First-principles data

According to r²SCAN, Ag1 Ga1 S3 Zn1 in Cm has a theoretical band gap of 1.27 eV. At the r²SCAN level, Cu2InGaSe4 in I-42m shows a theoretical band gap of 0.11 eV. Experiment gives Bi3 Cl1 O4 (C2/c) an optical gap of 2.79 eV (at an unstated temperature, on a powder). At the r²SCAN level, Bi3 Cl1 O4 in C2/c shows a theoretical band gap of 3.00 eV. According to r²SCAN+rVV10, Cd1 Se3 Zn2 in Cc has a theoretical band gap of 1.51 eV. At the r²SCAN level, Nb1 P2 in C2/m shows a theoretical band gap of 0.00 eV. At the r²SCAN level, Ag2Ga2TeS3 in C2 shows a theoretical band gap of 1.33 eV. At the r²SCAN+U level, Ag1 F4 Mn1 in P2$_1$/c shows a theoretical band gap of 1.24 eV. When LiZnAs (F-43m) is measured, the band gap is 1.5 eV (direct). At the r²SCAN level, half-Heusler LiZnAs shows a theoretical band gap of 1.22 eV. At the r²SCAN level, Zn4B6O12Te in I-43m shows a theoretical band gap of 5.12 eV. Measurements on S2 Zr1 (P-3m1) find a band gap of 1.78 eV (single crystal, optical absorption). At the r²SCAN+rVV10 level, S2 Zr1 in P6$_3$mc shows a theoretical band gap of 1.28 eV. According to r²SCAN, Ni2 P1 Sn1 in Pnma has a theoretical band gap of 0.00 eV. According to r²SCAN, B2 Ce3 N3 Ni2 in I4/mmm has a theoretical band gap of 0.00 eV. According to r²SCAN, I2 Na4 O1 in I4/mmm has a theoretical band gap of 3.01 eV. At the r²SCAN+rVV10 level, As2 Sr2 Zn1 in Cmc2$_1$ shows a theoretical band gap of 0.86 eV. At the r²SCAN+U level, Gd5 Mo2 O12 in P1 shows a theoretical band gap of 1.43 eV. According to r²SCAN+rVV10, K2NaAlP2 in Ibam has a theoretical band gap of 2.13 eV.